Simulation summary

With r2SCAN, we obtain for Sc2WN4 (Pnma) a formation energy from the elements of -1.45 eV per atom.
Calculations on orthorhombic SrTi3Ag5 (Pmma) with r2SCAN yield a formation energy from the elements of -0.10 eV per atom.
Calculations on tetragonal Pt2FeAl (I4/mmm) with r2SCAN yield a formation energy from the elements of -0.69 eV per atom.
With r2SCAN+rVV10, we obtain for monoclinic Mg3In2Te6 (C2) a formation energy from the elements of -0.74 eV per atom.
Calculations on ZnAl2O4 spinel with r2SCAN yield a formation energy from the elements of -2.90 eV per atom. Experimentally, it has a formation enthalpy of -2071 kJ/mol (298 K).
With r2SCAN, we obtain for orthorhombic Ba3YInSb4 (Pnma) a formation energy from the elements of -1.10 eV per atom.
Calculations on rhombohedral Sc5C2 (R-3m) with r2SCAN yield a formation energy from the elements of -0.39 eV per atom.
Calculations on tetragonal PdIn2Se4 (I4/mmm) with r2SCAN+rVV10 yield a formation energy from the elements of -0.43 eV per atom.
Calculations on tetragonal YInW2N6 (I4_1/a) with r2SCAN yield a formation energy from the elements of -0.66 eV per atom.
Calculations on Mg3V4(PO4)6 (P-1) with r2SCAN+U yield a formation energy from the elements of -2.71 eV per atom.
With PBEsol, we obtain for orthorhombic MoFeSi (Pnma) a formation energy from the elements of -0.47 eV per atom.
Calculations on HfAuIn (F-43m) with r2SCAN yield a formation energy from the elements of -0.52 eV per atom.
With r2SCAN, we obtain for C11b NbSi2 a formation energy from the elements of -0.42 eV per atom. When NbSi2 (P6222) is measured, the formation enthalpy is -161.1 kJ/mol, or -0.5566 eV/atom (powder, 298 K, direct synthesis calorimetry).
Calculations on triclinic Cu2NiWO5 (P-1) with r2SCAN+U yield a formation energy from the elements of -1.41 eV per atom.
Calculations on triclinic Ti4Te5 (P1) with r2SCAN+rVV10 yield a formation energy from the elements of -0.73 eV per atom.
Calculations on Ga5As4P (P21) with r2SCAN+rVV10 yield a formation energy from the elements of -0.44 eV per atom.
Calculations on tetragonal FeGaGe2 (P4_2/mnm) with r2SCAN yield a formation energy from the elements of 0.17 eV per atom.
With r2SCAN, we obtain for GaZrTaN4 (Pnma) (no spin) a formation energy from the elements of -1.11 eV per atom.
With r2SCAN, we obtain for trigonal TiBe3O (P3) a formation energy from the elements of -1.26 eV per atom.
Calculations on SrCu3O4 (Pm-3n) with r2SCAN+U yield a formation energy from the elements of -1.33 eV per atom.
Calculations on VO2F (P1) with SCAN yield a formation energy from the elements of -2.65 eV per atom.
With r2SCAN+U, we obtain for LaMnAlO4 (Pca21) a formation energy from the elements of -3.06 eV per atom.
With r2SCAN, we obtain for Ba2Sb2Te5 (P21) a formation energy from the elements of -1.01 eV per atom.
Calculations on orthorhombic K2Cu4Fe2S5 (Cmmm) with r2SCAN yield a formation energy from the elements of -0.65 eV per atom.
With r2SCAN, we obtain for hexagonal Cr2GaN (P6_3/mmc) a formation energy from the elements of -0.46 eV per atom.
With r2SCAN+rVV10, we obtain for orthorhombic SnIr2O7 (Immm) a formation energy from the elements of -1.04 eV per atom.
Calculations on tetragonal Li6Cu5AuAs2OCl2 (P4/mmm) with SCAN yield a formation energy from the elements of -1.00 eV per atom.
With r2SCAN, we obtain for monoclinic Ir2PdGe (Cm) a formation energy from the elements of -0.22 eV per atom.
With HSEsol, we obtain for cubic Fr2AgInF6 (Fm-3m) a formation energy from the elements of -2.46 eV per atom.
With r2SCAN, we obtain for Al2Hf3N5 (P63/mmc) a formation energy from the elements of -1.42 eV per atom.
With r2SCAN, we obtain for trigonal W3Re2B4C3 (P3m1) a formation energy from the elements of -0.27 eV per atom.
With r2SCAN+rVV10, we obtain for rhombohedral Sn3SbAs (R-3m) (without spin polarization) a formation energy from the elements of -0.02 eV per atom.